Simulation summary

When CsCaRhF6 (Imma) is calculated with r2SCAN meta-GGA, the volume per atom is 18.0 Å^3/atom.
When NaAg2Cl4 (Imma) is calculated with r2SCAN+rVV10, the volume per atom is 21.7 Å^3/atom.
Experimentally, RhSn (P213) has a volume of 16.92 Å³/atom (diffraction). We ran r2SCAN meta-GGA on RhSn (P6/mmm) and found that its volume per atom is 19.4 Å^3/atom.
When SrGdCuTe2Se (Cmcm) is calculated with r2SCAN+rVV10, the volume per atom is 27.5 Å^3/atom.
When Sc4MgC2Sb (P-6m2) is calculated with r2SCAN meta-GGA, the volume per atom is 18.8 Å^3/atom.
When SrEuCdO2Cl2 (Cm) is calculated with r2SCAN meta-GGA, the volume per atom is 21.4 Å^3/atom.
When FrPt(SO4)2 (P-1) is calculated with r2SCAN meta-GGA, the volume per atom is 16.5 Å^3/atom.
When C12H11N3O7 (P-1) is calculated with r2SCAN+rVV10, the volume per atom is 9.5 Å^3/atom.
We ran r2SCAN meta-GGA on K2Na3TlO4 (Pnnm) and found that its volume per atom is 16.9 Å^3/atom.
When Pr3Ag4Sn4 (Immm) is calculated with r2SCAN meta-GGA, the volume per atom is 24.7 Å^3/atom.
When Sr2ZnGeN (P2_1/m) is calculated with r2SCAN meta-GGA, the volume per atom is 23.3 Å^3/atom.
In the lab, CePtAl (Pnma) shows a volume of 20.89 Å³/atom (diffraction). When CePtAl (Pnma) is calculated with r2SCAN meta-GGA, the volume per atom is 20.9 Å^3/atom.
We ran r2SCAN+rVV10 on LaPmBr5 (P2_1/m) and found that its volume per atom is 30.9 Å^3/atom.
When Ni2Pt (I4_1/amd) is calculated with r2SCAN meta-GGA, the volume per atom is 12.3 Å^3/atom.
We ran r2SCAN meta-GGA on Sc4GaPSe2 (P2/m) and found that its volume per atom is 20.2 Å^3/atom.
We ran r2SCAN meta-GGA on Ba5Al5Sn (P-6m2) and found that its volume per atom is 32.6 Å^3/atom.